Calculated properties

tetragonal bismuth niobate (BiNbO4) (I41/amd, tetragonal) by LAK → volume 16.2 Å³ per atom [measured: BiNbO4 (P-1): volume 13.55 Å³/atom (diffraction)]
cubic Cu4BrCl3 (P-43m, cubic) by PET-OMAD-S+D3(BJ) (machine-learned potential) → volume 18.6 Å³ per atom
cubic Si5C3 (P-43m, cubic) by non-SCC DFTB+LJ (tight binding) → volume 16.1 Å³ per atom
monoclinic Ag3In2BiO6 (C2/m, monoclinic) by MACE-MPA-0 (machine-learned potential) → volume 16.5 Å³ per atom
tetragonal YSc2InN4 (I-4m2, tetragonal) by PET-OMAD-S (machine-learned potential) → volume 12.3 Å³ per atom
monoclinic In2Ga3AlN6 (Cm, monoclinic) by PBE → volume 13.0 Å³ per atom
rhombohedral K2TaNbO6 (R3m, rhombohedral) by MACE-MPA-0 (machine-learned potential) → volume 13.4 Å³ per atom
orthorhombic niobium pentoxide (Nb2O5) (Pmmn, orthorhombic) by MACE-MPA-0 (machine-learned potential) → volume 14.7 Å³ per atom [measured: Nb2O5 (C2/c): volume 11.91 Å³/atom (diffraction)]
LiGeSiN3 (Cm) by PET-OMAD-S (machine-learned potential) → volume 10.4 Å³ per atom
cubic VAg3 (Pm-3m, cubic) by MACE-MPA-0 (machine-learned potential) → volume 17.7 Å³ per atom
monoclinic WMoSe4 (C2/m, monoclinic) by PET-OMAD-S+D3(BJ) (machine-learned potential) → volume 18.7 Å³ per atom
orthorhombic Ta2AsP (Amm2, orthorhombic) by PET-OMAD-S (machine-learned potential) → volume 16.3 Å³ per atom
monoclinic In5As3Sb2 (Cm, monoclinic) by PBE → volume 32.3 Å³ per atom
trigonal Zn4S3Se (P3m1, trigonal) by PET-OMAD-S (machine-learned potential) → volume 20.0 Å³ per atom
NaCl-type tin selenide by CHGNet 0.3.0 (machine-learned potential) → volume 27.8 Å³ per atom [measured: volume 27.27 Å³/atom (diffraction)]
YNi2Rh3 (Cmmm) by SevenNet-l3i5 (machine-learned potential) → volume 16.0 Å³ per atom
tetragonal InGaN2 (P-4m2, tetragonal) by PET-MAD-S 1.6 (machine-learned potential) → volume 13.4 Å³ per atom
Al2SbAs (P-4m2) by r²SCAN → volume 26.1 Å³ per atom
rhombohedral Bi7SbTe12 (R3m, rhombohedral) by PBE+D3(BJ) → volume 33.3 Å³ per atom
orthorhombic CsRbS3 (Cmc21, orthorhombic) by PBEsol → volume 31.0 Å³ per atom
monoclinic In4Al2P5As (Pm, monoclinic) by PBE+D3 → volume 24.5 Å³ per atom
K2NiF4-type barium orthoplumbate by PBE → volume 18.5 Å³ per atom [measured: volume 17.44 Å³/atom (diffraction)]
hexagonal hafnium disulfide (HfS2) (P63mc, hexagonal) by LDA → volume 21.0 Å³ per atom
rutile germanium dioxide (P42/mnm, tetragonal) by PET-MAD-S 1.6 (machine-learned potential) → volume 9.3 Å³ per atom [measured: volume 9.23 Å³/atom (diffraction)]